Computed values

MVS run on TaMoN (Cm), (010) face, 4.4 Å thick film finished: calculated E_gap = 0.00 eV
DFT (PBEsol) run on BaNi2Si, slab cut parallel to the (100) plane, about 10 Å thick, with strontium in place of the outermost barium finished: calculated E_gap = 0.00 eV
HSE06 hybrid DFT run on TiTa2Ge6 (C222) finished: calculated E_gap = 0.00 eV
HSE06 hybrid DFT run on Sr2PdGe2 (C2/m), (010) face, 8.8 Å thick film finished: calculated E_gap = 0.00 eV
GW (G0W0@r²SCAN) run on Ge2SeTe (Pmc21), sheet, 2 layers (remark: doubtful: the cells may differ in a second way, such as a distortion that only some of them made, so their differences needn't come from the stated change) finished: calculated E_gap = 0.94 eV
HSE06 hybrid DFT run on Ga4Al2PSb4As (P1) finished: calculated E_gap = 1.04 eV
HSEsol run on SnSSe (C2/m), two-dimensional crystal, 2 monolayers finished: calculated E_gap = 1.58 eV [measured: SnSSe (alloy, P-3m1): band gap = 1.59 eV (nanostructure, diffuse reflectance)]
HSE06 hybrid DFT run on BiSb3Te6 (P21/m), (010) surface, 6.4 Å film (remark: doubtful) finished: calculated E_gap = 0.40 eV [measured: bulk BiSb3Te6 (alloy, R-3m): band gap = 0.17 eV (FTIR absorption edge)]
DFT (PBEsol) run on Ru3Co2 (P-3m1), (10-10) face, 4.6 Å thick film finished: calculated E_gap = 0.00 eV
TASK run on NaZnHgGaO4 (I-4) finished: calculated E_gap = 1.61 eV
HSE06 hybrid DFT run on BaSnPbTe3 (C2/m) finished: calculated E_gap = 1.37 eV
r2SCAN meta-GGA run on Cu2CdSiS2Te2 (Fmm2) finished: calculated E_gap = 0.65 eV
HSE12 run on SnGe4Se2Te3 (R3m), (11-20) face, 4.1 Å thick film finished: calculated E_gap = 1.41 eV
DFT (PBEsol) run on Nb10MoW (C2/m) finished: calculated E_gap = 0.00 eV
HSE06 hybrid DFT run on TaNbW6 (Imm2), (010) face, 9.0 Å thick film finished: calculated E_gap = 0.00 eV
r2SCAN meta-GGA run on BeHgZnS3 (Imm2), (100) surface, 5.6 Å film finished: calculated E_gap = 1.75 eV